CoIr$_2$Si$_6$ [No. 164] was studied in GGA-PBE, where its lattice constant a equals 3.955 Å and its lattice constant c equals 9.777 Å.

Within GGA-PBEsol, W-site Ga in a sheet of tungsten(IV) selenide (1 in every 12 substituted) is found to have a lattice constant a of 3.305 Å, a height between the outermost atoms of 3.378 Å, a mean distance from the doped site to its 6 nearest neighbours of 2.590 Å and a change in area per atom of 2.145 %.

SiO2 [C2221] was studied in r²SCAN, where its lattice constant a equals 4.937 Å, its lattice constant b equals 8.819 Å, its lattice constant c equals 8.217 Å, its density equals 2.231 g/cm³, its mean distance to the nearest neighbour equals 1.607 Å and its shortest distance between two atoms equals 1.602 Å. As measured, it has a = 5.034, b = 8.755, c = 8.212 Å (diffraction, on the paper's own axes) and a density of 2.26 g/cm³ (α-tridymite, natural mineral).

Ta-site Hf (site 2 of 2) in Ti$_2$NbTa$_2$C$_5$ [No. 160] (16.7% Hf substitution) was studied in GGA-PBE, where its lattice constant a equals 3.142 Å, its lattice constant c equals 38.33 Å, its mean distance from the doped site to its 6 nearest neighbours equals 2.258 Å and its change in volume per atom equals 0.704 %.

Within PBE+D3(BJ), titanium disulphide [No. 164] is found to have a lattice constant a of 3.359 Å, a lattice constant c of 5.502 Å, a density of 3.458 g/cm³, a mean distance to the nearest neighbour of 2.410 Å and a mean spacing of the layers of 5.502 Å. Experiment gives it a = 3.405, c = 5.691 Å (C6) and a density of 3.22 g/cm³ (hexagonal).

Within GGA-PBEsol, W3MoSi8 [P2/m] is found to have a lattice constant a of 4.516 Å, a lattice constant b of 4.525 Å and a lattice constant c of 7.833 Å.

Within r²SCAN, L10 PdPt is found to have a lattice constant a of 2.768 Å and a lattice constant c of 3.930 Å.

C-site N in HfTaC$_2$ [No. 166] (7.14% N substitution) was studied in LDA, where its lattice constant a equals 3.170 Å, its lattice constant c equals 15.59 Å, its mean distance from the doped site to its 6 nearest neighbours equals 2.260 Å and its change in volume per atom equals -0.383 %.

Nb-site Ta in NbW$_2$CN$_2$ [No. 8] (25% Ta substitution) was studied in GGA-PBEsol, where its lattice constant a equals 7.568 Å, its lattice constant b equals 2.900 Å, its lattice constant c equals 5.780 Å, its mean distance from the doped site to its 6 nearest neighbours equals 2.198 Å and its change in volume per atom equals 0.045 %.

Within GGA-PBEsol, caesium triiodide [No. 62] is found to have a lattice constant a of 10.84 Å, a lattice constant b of 6.796 Å and a lattice constant c of 10.10 Å. In the lab, it shows a = 11.09, b = 6.86, c = 9.98 Å (diffraction, on the paper's own axes).

AgAl$_5$S$_8$ [No. 216] was studied in GGA-PBE, where its lattice constant a equals 10.18 Å.

Within r²SCAN, NbW$_2$Mo$_3$ [No. 12] is found to have a lattice constant a of 10.07 Å, a lattice constant b of 3.176 Å, a lattice constant c of 6.364 Å, a density of 12.89 g/cm³, a mean distance to the nearest neighbour of 2.734 Å and a β of the conventional cell of 108.7 °.

AgAl [No. 187] was studied in GGA-PBE, where its lattice constant a equals 2.980 Å, its lattice constant c equals 4.404 Å, its density equals 6.613 g/cm³, its mean distance to the nearest neighbour equals 2.794 Å and its shortest distance between two atoms equals 2.794 Å.

Within GGA-PBEsol, In$_2$GaN$_3$ [No. 6] is found to have a lattice constant a of 5.926 Å, a lattice constant b of 3.398 Å and a lattice constant c of 8.365 Å.

Within GGA-PBEsol, Pb2SnTiO6 [P4mm] is found to have a lattice constant a of 3.993 Å and a lattice constant c of 8.174 Å.

Within PBE+D3(BJ), NaLiNb$_2$Br$_{12}$ [No. 7] is found to have a lattice constant a of 6.552 Å, a lattice constant b of 7.103 Å, a lattice constant c of 19.75 Å and a β of the conventional cell of 90.88 °.